| compound | symmetry | case | theory | remark | result | observed |
|---|---|---|---|---|---|---|
| GaB4AsSb4 | Cm | - | HSE | - | calculated minimum direct band gap 0.725 eV | - |
| Al4GeSb2Se | I-42m | - | GGA-PBEsol | doubtful | mean clamped-ion dielectric constant 11.94; isotropically averaged refractive index n(λ → ∞) 3.456 | - |
| V4ZnC2As | P-6m2 | +1.5% strain along the [11-20] axis, no transverse cell relaxation | HSE12s | - | calculated energy band gap 0.00 eV | - |
| YTi2Al4 | I4/mmm | - | PBEsol+SOC | - | density of states within about 0.2 eV of the Fermi energy 1.021 states/eV per atom | - |
| Sc2FeAl4Ga2 | I4/mmm | - | HSEsol | - | calculated energy band gap 0.00 eV | - |
| NiGaPb2O6 | R3 | - | r²SCAN | - | magnetization M 0.26 μ_B/atom | - |
| NbMo2SiC4 | P3m1 | ordered, space group P3m1, 10% unlike pairs | r²SCAN | - | calculated energy band gap 0.00 eV | - |
| TiCoGe | P-62m | P = 5 GPa | r²SCAN | - | magnetization M 0.17 μ_B/atom | - |
| Ba4SiF4 | C2/m | - | GGA-PBEsol | - | ΔH_f -2.54 eV per atom | - |
| MgCu2TiTe4 | Pmm2 | - | HSE | doubtful: it includes the strain energy of another functional's geometry | total-energy difference E − E(ordered I-42m) 36.02 meV per atom | - |
| Ti2NbSiGe5 | C2 | - | GGA-PBEsol | - | cell volume per atom 15.3 A^3/atom | - |
| Sc3Mn2Pd | P4/mmm | on the lattice of Ti3Mn2Pd | GGA-PBEsol | - | magnetization M 0.39 μ_B/atom | - |
| δ-GaSe | P63mc | - | GLLB-SC | - | hole conductivity effective mass (directional harmonic mean) 0.324 mₑ | GaSe (P63mc): hole mass = 1.17 m_e (film, 3 layers, in the basal plane, room-temperature ARPES) |
| RbAlPH | P63mc | - | GGA-PBEsol | - | bulk elastic modulus 41 GPa | - |
| ZrTaNbSb | I4/mmm | - | SOGGA | - | ΔH_f -0.28 eV per atom | - |
| BiTe | P63/mmc | - | optB86b-vdW | - | density of states within about 0.4 eV of the Fermi energy 0.642 states/eV per atom | - |